HLE16 gives a neutral Al vacancy (site 3 of 3) in Ga3Al3As2Sb4 (Pm) (24-atom cell) a calculated widest gap in the density of states around E_F of 0.473 eV and a calculated energy gap between occupied and unoccupied states of 0.000 eV.
vdW-DF gives the Ag_Ca defect in calcium orthostannate (Pbam) (sublattice concentration 1/8) a calculated widest gap in the density of states around E_F of 1.642 eV and a calculated energy gap between occupied and unoccupied states of 0.482 eV. In experiments on undoped Ca2SnO4 (Pbam), the band gap is 5.05 eV.
DFT-PBEsol predicts that Ba substituting for K in KH3O2 (P21/c) (1 in 8) has a calculated widest gap in the density of states around E_F of 4.232 eV and a calculated energy gap between occupied and unoccupied states of 0.000 eV.
DFT-HSE06 predicts that Pb2TiSnO6 (R3) has a calculated widest gap in the density of states around E_F of 3.630 eV and a calculated energy gap between occupied and unoccupied states of 3.630 eV.
r2SCAN+D3(BJ)-ATM gives the Cd_Ga defect in rhombohedral lanthanum gallate (R-3c) (sublattice concentration 1/6) a calculated widest gap in the density of states around E_F of 3.922 eV and a calculated energy gap between occupied and unoccupied states of 0.000 eV. In experiments on undoped LaGaO3 (orthorhombic perovskite, Pnma), the band gap is 4.4 eV.
DFT-HSE06 gives Se substituting for O (site 2 of 4) in Bi2Al4O9 (Pbam) (1 in 18) (remark: doubtful: this method may have relaxed the cell to another structure than the given one) a calculated widest gap in the density of states around E_F of 3.502 eV and a calculated energy gap between occupied and unoccupied states of 3.502 eV.
DFT-HSE06 predicts that the neutral Va_Po defect (5-fold site) in CaLu2Po4 (P2/m) (periodic cell with 28 atoms) has a calculated widest gap in the density of states around E_F of 0.649 eV and a calculated energy gap between occupied and unoccupied states of 0.649 eV.
DFT-HSE06 predicts that CuBiSe2 (Pnma) has a calculated widest gap in the density of states around E_F of 1.179 eV and a calculated energy gap between occupied and unoccupied states of 1.179 eV.
DFT-r2SCAN gives the S_P defect (site 3 of 4) in In3GaP4 (Pm) (sublattice concentration 1/16) a calculated widest gap in the density of states around E_F of 1.146 eV and a calculated energy gap between occupied and unoccupied states of 0.000 eV. In the lab, In0.75Ga0.25P (P63mc) shows a band gap of 1.6 eV (nanostructure, 10 K, photoluminescence assigned to band-to-band emission).
DD-RSH-CAM gives a neutral vanadium self-interstitial in Ag3VS3Se (R3m) (periodic cell with 32 atoms) (remark: doubtful) a calculated widest gap in the density of states around E_F of 1.484 eV.
r2SCANh predicts that NaMnSi2O6 (C2/c) has a calculated widest gap in the density of states around E_F of 2.297 eV, a calculated energy gap between occupied and unoccupied states of 2.297 eV and a max. atomic spin moment m_s of 3.479 Bohr magnetons.
MS0 predicts that the neutral Va_Te defect (site 2 of 6) in CdZn2Te3 (P3m1) (periodic cell with 36 atoms) has a calculated widest gap in the density of states around E_F of 1.109 eV and a calculated energy gap between occupied and unoccupied states of 1.109 eV.
DFT-r2SCAN predicts that the neutral Va_Fe defect in ferric arsenate (C2) (periodic cell with 24 atoms) (remark: doubtful) has a calculated widest gap in the density of states around E_F of 1.465 eV.
N12 predicts that Ge substituting for N (site 6 of 8) in ZnN6 (C2) (1 in 48) (remark: doubtful) has a calculated widest gap in the density of states around E_F of 1.589 eV.
DFT-PBEsol predicts that Al5As4Sb (Imm2) has a calculated widest gap in the density of states around E_F of 0.824 eV and a calculated energy gap between occupied and unoccupied states of 0.824 eV.
DFT-PBEsol gives Fr4AuCl3 (Cmmm) a calculated widest gap in the density of states around E_F of 3.042 eV and a calculated energy gap between occupied and unoccupied states of 3.042 eV.